## Sr₂CaF₆ in Immm
r2SCAN+rVV10 results
energy of formation: -4.3 eV/atom

## Sc3SeS in P4/nmm
r2SCAN+D4 results
remark: the magnetic order is undecided
largest atomic moment: 0.20 μB
magnetisation: 0.00 T
size of the spin polarisation at Fermi level: 0.00 %
lead of parallel spins over the best other order: -4 meV per magnetic atom

## Ca₂ZrO₃ in P6₃/mmc, (101̄1) facet
DFT (r2SCAN) results
remark: may be polar
surface energy: 1.2 J/m2

## NiCo₃Te₈ in P2/m
DFT (r2SCAN) results
density: 7.69 g/cm³
energy above competing phases: 37 meV/atom
cohesive energy: 3.23 eV/atom
states at Fermi level: 0.38 per eV per atom

## SrCa12Bi4Se2Br10 in I4/mmm, (301) surface
DFT (r2SCAN) results
surface energy: 0.4 J/m2

## Sm₄Be₂Al₂O₁₁ in C2, (110) facet
DFT (r2SCAN) results
surface energy: 1.4 J/m2

## 2H-silicon carbide in P6₃mc
evGW0 from r2SCAN results
least direct gap by evGW0: 5.50 eV
experimental value: SiC (3C, F-43m): smallest direct gap = 6.0 eV (298 K)

## MoO3 in I-42d
hybrid DFT (HSE06) results
calculated least direct gap: 3.90 eV
experimental value: MoO3 (orthorhombic alpha-MoO3, Pnma): smallest direct gap = 3.2 eV (nanostructure, diffuse reflectance spectroscopy)

## β-aluminum titanate
DFT (r2SCAN) results
volume: 10 Å³/atom

## SbSe₂ in C2/m
G0W0@r2SCAN (with r2SCAN's spin-orbit coupling added) results
calculated least direct gap by G0W0 with spin-orbit coupling: 1.71 eV
calculated excess of the least direct gap over the band gap by G0W0 with spin-orbit coupling: 0.35 eV

## Pt₃AsSe₅ in P31m
DFT (r2SCAN) results
calculated band gap: 0.0 eV

## GdRu₂Si in Cmcm, (150) facet
DFT (r2SCAN) results
surface energy: 1.7 J/m2

## Ni₄Mn₄Ti₇TaO₂₄ in R3
DFT (r2SCAN) results
volume: 11 Å³/atom

## NaGaO₂ (sodium gallate) in R3̄m
hybrid DFT (HSE06) results
calculated band gap: 5.1 eV

## MgAuAl in F4̄3m, (110) facet
DFT (r2SCAN) results
surface energy: 1.0 J/m2

## RaZn₂As₂ in I4/mmm
r2SCAN+rVV10 results
volume: 24 Å³/atom